DFT results

[SevenNet-0+D3(BJ) (machine-learned potential)] MgCdHgO3 (space group #8): atomic volume = 15.3 Å3/atom
[PBEsol+D3(BJ)] ordered Ga0.5Al0.5N (space group #160), substitutional lead on the gallium site (Pb_Ga), 1/7 substitution (remark: doubtful: it includes the strain energy of another functional's geometry): substitution energy = 4.29 eV
[rVV10] SnSiTe (space group P4/nmm), sheet, 1 layer: workfunction = 5.12 eV
[PBE+rVV10L] Pd (space group Fm-3m), (110) surface, 8.2 Å film (remark: doubtful: the average over energy may be far from the value at the Fermi level itself, and can even change the other way): electronic DOS in a window of about ±0.2 eV centered on the Fermi energy = 2.327 states/eV per atom
[PET-OMat-S (machine-learned potential)] rock-salt ScP, neutral scandium vacancy (V_Sc), 32-atom cell, Sc-rich growth conditions: formation energy E_f = 6.10 eV
[rVV10] ordered Sn0.25Ge0.75Te0.25Se0.75 (space group #6): lattice parameter along the a axis = 4.771 Å, b = 4.056 Å, c = 11.32 Å, mass density = 5.314 g/cm3, avg. NN distance r_NN = 2.687 Å, mean separation ⟨d⟩ between tellurium and its 3 closest neighbors = 2.915 Å
[DFT-r2SCAN] ordered TaMoS0.5Se3.5 (space group #156), substitutional arsenic on the selenium site (As_Se) (site 4 of 7), dopant: As, 14.3% (remark: doubtful): electronic DOS in a window of about ±0.4 eV centered on the Fermi energy = 0.511 states/eV per atom
[GFN1-xTB (tight binding)] CSi3 (space group #115), substitutional phosphorus on the silicon site (P_Si) (next to 2 C), 1/24 substitution: electronic DOS in a window of about ±0.4 eV centered on the Fermi energy = 0.120 states/eV per atom
[SevenNet-l3i5 (machine-learned potential)] ordered Sn0.625Si0.375 (space group #215): ΔE_f = 0.14 eV/atom
[GFN1-xTB (tight binding)] ordered Sn0.25Ge0.375Si0.375 (space group #160): c44 = 24.33 GPa
[DFT-PBEsol] SnHfSiO6 (space group #3): atomic volume = 19.9 Å3/atom
[Tersoff (force field)] alpha-cristobalite SiO2 (space group #92): atomic volume = 15.3 Å3/atom; vs experiment: volume 14.11 Å³/atom (10 K, diffraction)
[DFT-PBE] ordered HfTi2Ta0.5Nb0.5O8 (space group #44): maximum spin magnetic moment on a single atom = 0.505 μ_B
[PET-MAD-S 1.6 (machine-learned potential)] Cu4I3Br (space group P-43m): atomic volume = 26.1 Å3/atom
[AM05] VMoN2 (space group #194): electronic DOS in a window of about ±0.2 eV centered on the Fermi energy = 0.426 states/eV per atom
[vdW-DF2] rhombohedral BN, 2D sheet, 2-layer (remark: doubtful): VBM depth below vacuum = 6.00 eV